[HSEsol] monoclinic Sn₂Cd₂As₃P [C2]: computed VBM–CBM gap = 0.50 eV
[HSE] K2PdAs2 [Cmcm]: computed VBM–CBM gap = 1.55 eV
[r2SCANh] trigonal SnAl₂Ga₃La₃O₁₄ [P321]: computed VBM–CBM gap = 5.41 eV
[DD-r2SCANH with spin-orbit coupling] CuBe2GaTe4 [I-42m]: computed VBM–CBM gap = 1.45 eV
[DD-r2SCANH with spin-orbit coupling] GaAl2N3 [Cmc21]: computed VBM–CBM gap = 5.67 eV; vs measured: GaAl2N3 (alloy, P63mc): band gap = 4.87 eV (film, optical transmittance and reflectance)
[HSE] GaCrO3 [C2/m]: computed VBM–CBM gap = 4.55 eV
[HSE] monoclinic Sn₂Al₂O₇ [C2/c]: computed VBM–CBM gap = 3.99 eV
[HSE] tetragonal strontium gallium tantalate [I4/m]: computed VBM–CBM gap = 5.74 eV